DFT results

Task: estimate the r²SCAN result for Zn₃Be₂Se₅ (R3m, No. 160).
Answer: formation energy -0.84 eV/atom

Q: What does r²SCAN give for ScLaPt2Al2 (P-3m1)?
A: The DOS near EF (about ±0.2 eV) is 0.694 states/eV per atom.

Task: estimate the r2SCAN+SOC result for Ga₃AlZn₄La₂ (C222, No. 21).
Answer: formation energy -0.54 eV/atom

Q: What does GGA-PBEsol give for ε-indium sulfide (-2% biaxial strain parallel to (112̄0))?
A: The lowest optical phonon frequency at Γ (imaginary shown as negative) is 61.91 1/cm.

Task: estimate the r²SCAN result for Cu2Al5 (C2/m).
Answer: mean atomic volume 14.5 Å³/atom

Task: estimate the r²SCAN result for BaPdAgGa (R3m).
Answer: formation energy -0.49 eV/atom

Q: What does GGA-PBEsol give for Na₂KCsTe₂ (P4mm, No. 99) (-1.2% biaxial strain parallel to (110))?
A: The calculated energy band gap is 1.91 eV.

Task: estimate the LDA result for Ru₂W₃Ta (Cmm2, No. 35).
Answer: mean atomic volume 15.0 Å³/atom

Task: estimate the PET-OMAD-S (machine-learned potential) result for Ag₃B (P6₃22, No. 182) (remark: doubtful: it relaxed to a cell whose proportions differ from the given one's by over 8%).
Answer: mean atomic volume 14.9 Å³/atom

Task: estimate the r²SCAN result for Mg2Sc (Fd-3m).
Answer: mean atomic volume 23.3 Å³/atom

Task: estimate the MACE-MPA-0 (machine-learned potential) result for Ag2GeTe2S (Cmc21).
Answer: lowest optical phonon frequency at Γ (imaginary shown as negative) 24.83 1/cm

Task: estimate the GGA-PBEsol result for LaKTe₂ (R3̄m, No. 166).
Answer: lattice parameter along the a axis 4.645 angstrom, lattice parameter c 24.20 angstrom, mass per unit volume 4.774 g/cm3 and average nearest-neighbor distance ⟨dNN⟩ 3.284 angstrom
When it is measured, a = 4.66, c = 24.41 Å.